* Ba$_2$ZrTiO$_6$ (Pmm2): DFT (PBEsol) volume 14 Å³/atom
* spinel CdCr$_2$Se$_4$: SCAN volume 22 Å³/atom [observed: volume 22.07 Å³/atom (diffraction)]
* Y$_2$O$_3$ (R$\bar{3}$c): SevenNet-l3i5 (machine-learned potential) volume 15 Å³/atom [observed: Y2O3 (Ia-3): volume 15.07 Å³/atom (298 K, diffraction)]
* NaCl-type ScSb: DFT (PBEsol) volume 25 Å³/atom [observed: volume 24.87 Å³/atom (diffraction)]
* WTiO$_4$ (Cmmm): DFT (PBEsol) volume 11 Å³/atom
* SrPbRhO$_4$ (I4mm): DFT (PBEsol) volume 14 Å³/atom
* Ni2AgCu3 (Pm), +2.4% biaxial strain in the (001) plane: DFT-LDA volume 12 Å³/atom
* CrZrCN (R3m): DFT (PBEsol) (remark: not the ground state) volume 10 Å³/atom
* Pb$_2$HfSnO$_6$ (Pmm2): r2SCAN meta-GGA volume 14 Å³/atom
* α-quartz SiO$_2$, -1% biaxial strain in the (0001) plane: non-SCC DFTB (tight binding) volume 12 Å³/atom [observed: unstrained SiO2 (P3121): volume 12.56 Å³/atom (diffraction)]
* CoCu (P$\bar{6}$m2), +0.75% biaxial strain in the (10-10) plane: DFT (PBEsol) volume 11 Å³/atom
* CdSnSe$_2$ (P$\bar{6}$m2): MACE-MPA-0 (machine-learned potential) volume 31 Å³/atom